HSE03 gives Y2AgSn (space group Amm2) a calculated E<sub>gap</sub> of 0.00 eV. BEEF-vdW gives AgInSn (space group R-3m) (constrained to the AgAuSn lattice) a calculated E<sub>gap</sub> of 0.00 eV. HSE predicts that Y2Pt2Sn (space group Immm) has a calculated E<sub>gap</sub> of 0.00 eV. HSE12 predicts that RuPt (space group P4/nmm) has a calculated E<sub>gap</sub> of 0.00 eV. HISS+SOC predicts that Cs<sub>3</sub>AuBr<sub>2</sub> (space group Immm) has a calculated E<sub>gap</sub> of 3.75 eV. DSH gives Al<sub>2</sub>BAs<sub>3</sub> (space group I-4m2) (biaxial ε<sub>∥</sub> = -0.75%, (001) plane) a calculated E<sub>gap</sub> of 1.61 eV. AM05 predicts that Si<sub>6</sub>GeC<sub>5</sub> (space group P31m) (shear strain of +1.5% between the [1-100] and [0001] directions) has a calculated E<sub>gap</sub> of 1.38 eV. HSE gives Nb<sub>2</sub>Mo<sub>2</sub>V<sub>3</sub>CrC<sub>4</sub> (space group I4mm) a calculated E<sub>gap</sub> of 0.00 eV. HSE12s predicts that Si2GeSn (space group Cm) (-0.5% uniaxial strain along [010]) has a calculated E<sub>gap</sub> of 0.31 eV. GGA-PBEsol gives rhombohedral aluminium carbide (+2% (10-10) biaxial strain, out-of-plane dimension fixed) a calculated E<sub>gap</sub> of 1.09 eV. Measurements on unstrained Al4C3 (R-3m) find a band gap of 2.3 eV (single crystal, optical absorption). HSE gives Li<sub>2</sub>ThGeSe<sub>3</sub>S (space group Pm) a calculated E<sub>gap</sub> of 1.73 eV. DD-RSH-CAM gives CaMg<sub>2</sub>H<sub>6</sub> (space group P4/mmm) (biaxial ε<sub>∥</sub> = +2.4%, (110) plane) a calculated E<sub>gap</sub> of 4.62 eV.